Computed values

[r²SCAN] MgTi4O8 [F-43m]: average DOS within approximately ±0.4 eV of the Fermi level = 0.357 states/eV per atom
[rMS-RPBEl] AuPd2RhMg4 [R-3m]: average DOS within approximately ±0.4 eV of the Fermi level = 0.359 states/eV per atom
[HSE] 211 MAX phase AlTa2C, Mn-on-Al substitution, 12.5% Mn doping: average DOS within approximately ±0.4 eV of the Fermi level = 0.269 states/eV per atom, spin polarisation of the electronic states near the Fermi level = -0.97 %, net spin magnetisation per cell = 4.379 μB, maximum local spin moment = 4.332 μB
[SCAN+rVV10] SnHfS2Te2 [P3m1], Cl-on-Te substitution (site 4 of 4), 1 of 12 replaced: average DOS within approximately ±0.4 eV of the Fermi level = 0.301 states/eV per atom
[r²SCAN] SnSi3Ge2C2 [Pm] (remark: doubtful): average DOS within approximately ±0.4 eV of the Fermi level = 0.270 states/eV per atom
[LDA] Ga2Co3Ge [Cmmm]: average DOS within approximately ±0.4 eV of the Fermi level = 0.678 states/eV per atom, spin polarisation of the electronic states near the Fermi level = 7.51 %, maximum local spin moment = 0.427 μB
[r2SCAN-L] ordered ScP0.5As0.5 [P4/mmm], Sb-on-As substitution, 1 of 8 replaced: average DOS within approximately ±0.4 eV of the Fermi level = 0.121 states/eV per atom
[OFR2] AgAu2 [Fddd], In-on-Ag substitution, 1 of 8 replaced: average DOS within approximately ±0.4 eV of the Fermi level = 0.281 states/eV per atom
[GGA-PBEsol] SrZrPI [R3m], Ca substituting for Sr, 1 in 7 (remark: doubtful: the average over energy may be far from the value at the Fermi level itself, and can even change the other way): average DOS within approximately ±0.4 eV of the Fermi level = 0.578 states/eV per atom
[HSE] Ni2PtCoSi5 [P3m1], Ge-on-Si substitution (site 5 of 5), 1 of 20 replaced: average DOS within approximately ±0.4 eV of the Fermi level = 0.276 states/eV per atom
[LDA] NbMoN2 [P63/mmc], F substituting for N, 6.25% F (remark: doubtful: the cells may differ in a second way, such as a distortion that only some of them made, so their differences needn't come from the stated change): average DOS within approximately ±0.4 eV of the Fermi level = 0.310 states/eV per atom
[LDA] Fe6ZrGe6 [P6/mmm] (remark: not the ground state): average DOS within approximately ±0.4 eV of the Fermi level = 1.015 states/eV per atom, spin polarisation of the electronic states near the Fermi level = -42.75 %, maximum local spin moment = 1.221 μB [lab value: ordered moment 1.96 μB (for Fe, 2 K, powder neutron diffraction)]
[SCAN] WMoBaO6 [P312]: average DOS within approximately ±0.4 eV of the Fermi level = 0.259 states/eV per atom, spin polarisation of the electronic states near the Fermi level = 99.43 %, maximum local spin moment = 1.572 μB
[HSE] V2Ru [I4/mmm], Os substituting for Ru, 1 in 9: average DOS within approximately ±0.4 eV of the Fermi level = 0.552 states/eV per atom
[optB88-vdW] Ni6LaSi4 [P-6m2], Ga-on-Si substitution (9-fold site), 1 of 12 replaced: average DOS within approximately ±0.4 eV of the Fermi level = 0.563 states/eV per atom
[r²SCAN] Sc5Pd4Si6 [Immm], Ag substituting for Pd, 8.33% Ag: average DOS within approximately ±0.4 eV of the Fermi level = 0.295 states/eV per atom
[r2SCAN+SOC] BiPdTi6 [Pm-3], neutral Pd vacancy, 32-atom supercell: average DOS within approximately ±0.4 eV of the Fermi level = 1.145 states/eV per atom
[GGA-PBEsol] Pd6Au3In2Sb [Immm]: average DOS within approximately ±0.4 eV of the Fermi level = 0.408 states/eV per atom
[MS2] Pt5ScAs [P4/mmm] (remark: doubtful: the average over energy may be far from the value at the Fermi level itself, and can even change the other way): average DOS within approximately ±0.4 eV of the Fermi level = 0.254 states/eV per atom
[BLYP] Mg6VFeO8 [P4/mmm]: average DOS within approximately ±0.4 eV of the Fermi level = 0.306 states/eV per atom, spin polarisation of the electronic states near the Fermi level = -14.27 %, maximum local spin moment = 3.331 μB
[vdW-DF-cx] ZnAuYLa [P4mm], neutral interstitial Au, 32-atom supercell: average DOS within approximately ±0.4 eV of the Fermi level = 0.834 states/eV per atom
[mBEEF] Ba2Zr6O13 [C2/m], neutral Ba-on-Zr antisite (site 2 of 3), 42-atom cell: average DOS within approximately ±0.4 eV of the Fermi level = 0.091 states/eV per atom
[HSE] Zn3Ti3N [Fd-3m], P-on-N substitution, 1 of 4 replaced: average DOS within approximately ±0.4 eV of the Fermi level = 0.508 states/eV per atom
[GGA-PBEsol] Ni5Co [Cmmm], Au-on-Ni substitution (site 2 of 3), 1 of 30 replaced: average DOS within approximately ±0.4 eV of the Fermi level = 1.337 states/eV per atom, spin polarisation of the electronic states near the Fermi level = -69.94 %, net spin magnetisation per cell = 29.2 μB, maximum local spin moment = 1.792 μB